First-principles data

Crystal; Symmetry; Functional; Atomic volume [Å3/atom]; lab value
NbHfC2; P4/mmm; GGA-PBEsol; 11.6; -
Al2AsSb; P3m1; GGA-PBE; 26.7; -
AlGa2In2As5; R3m; PET-OMAD-S (machine-learned potential); 25.0; -
hcp Al; P63/mmc; r²SCAN; 16.0; Al (Fm-3m): volume = 16.41 Å³/atom (diffraction)
CsCdBr3 (caesium cadmium bromide); P6_3/mmc; PET-MAD-S 1.6+D3(BJ) (machine-learned potential); 33.8; CsCdBr3 (P63mc): volume = 34.87 Å³/atom (293 K, diffraction)
TiZrBa2O6; Fm-3m; GGA-PBEsol; 13.6; -
InAlN2; Cm; GGA-PBE; 13.1; -
HgCd4Se5; Imm2; PET-OMat-S+D3(BJ) (machine-learned potential); 28.9; -
rock-salt ZnO; Fm-3m; PET-OMat-S (machine-learned potential); 10.2; ZnO (P63mc): volume = 11.90 Å³/atom (293 K, diffraction)
TiHfZrSr3O9; Amm2; RPBE; 14.0; -
Bi2Sb2Se3Te3; Cm; PBE+D3(BJ); 29.9; -
Zr4NiPd3Sn4; P-43m; GGA-PBE; 21.2; -
cubic cadmium(II) selenide; F-43m; Stillinger-Weber (force field); 27.7; CdSe (P63mc): volume = 28.05 Å³/atom (diffraction)
Cd3MgSe2S2; Pm; MACE-MPA-0+D3(BJ) (machine-learned potential); 26.3; -
Fe2RbAs2; I4/mmm; SevenNet-0 (machine-learned potential); 21.0; -
Nb2O5; Cmmm; r²SCAN; 13.8; Nb2O5 (C2/c): volume = 11.91 Å³/atom (diffraction)
GaIn2AlSc2N6; C2; LDA; 10.7; -
MgCdSSe; Pmm2; GGA-PBE; 26.3; -
Zr3HfSn2Ba2O12; Cm; MACE-MPA-0+D3(BJ) (machine-learned potential); 15.0; -
SnInAu; I4mm; GGA-PBE; 23.8; -
MgNa4Te2Cl2; I4/mmm; PET-OMat-S+D3(BJ) (machine-learned potential); 24.7; -
PdNiGe2; Pmn2_1; GGA-PBE; 15.2; -
In6PAs5; Pm; r²SCAN; 28.0; -
Cd4MgSSe4; Imm2; GGA-PBEsol; 27.0; -